With r²SCAN, we obtain for Hf4CoNi3Ge4 in I-42m (-2% biaxial strain in the (001) plane) a strain normal to the (001) plane of 1.510 %.
With r²SCAN, we obtain for Pb3Be3S2Se4 in Cm (+1.5% uniaxial strain along [010]) a hole mass (harmonic mean over directions) of 0.629 m_e, a median energy of the optical transitions of 4.823 eV, an energy relative to the unstrained cell of 1.087 meV/atom and a uniaxial stress, positive in tension of 0.943 GPa.
With MACE-MPA-0 (machine-learned potential), we obtain for ordered Al0.5Ga0.5 in R-3m (-0.5% biaxial strain in the (0001) plane) a volume of 17 Å³ per atom.
Calculations on ZnTe in P6422 with AM05 yield a volume of 25 Å³ per atom. Experiment gives ZnTe (F-43m) a volume of 28.22 Å³/atom (diffraction).
With PBEsol, we obtain for ordered PbS0.6Se0.4 in Immm an elastic Debye temperature of 220.3 K.
Calculations on Ba3NiO4 in R-3c (+0.5% biaxial strain in the (0001) plane) with PBEsol+DMFT yield a largest lasting moment of a d shell in the paramagnet of 1.876 μB and a largest instantaneous moment of a d shell of 1.921 μB.
Calculations on cubic NbC (-0.8% biaxial strain in the (110) plane) with r²SCAN yield a density of 7.827 g/cm³, a mean distance to the nearest neighbour of 2.223 Å, a shortest distance from Nb to its first shell of neighbours of 2.223 Å, a longest distance from Nb to its first shell of neighbours of 2.238 Å and a strain normal to the (110) plane of 0.508 %. Experiment gives unstrained NbC (NaCl type, Fm-3m) a density of 7.85 g/cm³ (X-ray density).
Calculations on TiPt3Cu2 in Cmmm with LDA yield a formation energy of -0.6 eV per atom.
Calculations on VMoP2 in P63/mmc with PBEsol+DMFT yield a largest lasting moment of a d shell in the paramagnet of 0.230 μB, a largest instantaneous moment of a d shell of 1.870 μB and a mass enhancement of the quasiparticles of 1.240.
Calculations on VRh in Cmmm (-2.25% uniaxial strain along [010], other dimensions held) with LDA yield a density of states within about 0.2 eV of the Fermi level of 0.815 states/eV per atom and a mean Fermi velocity of 2.690 10⁵ m/s.
With PET-OMat-S (machine-learned potential), we obtain for Mg5MnS6 in C2/m a lowest optical phonon at the zone centre (negative if imaginary) of 117.7 cm⁻¹.
Calculations on Cd3Be2Se5 in Imm2 with SG4 yield a bulk modulus of 57 GPa.